How well do first-principles methods describe K3LuSi2O7 (P63/mmc)?

### Volume
| source | value | notes |
|---|---|---|
| r²SCAN | 15.25 Å³/atom | calculated |
| measured | 15.09 Å³/atom | diffraction |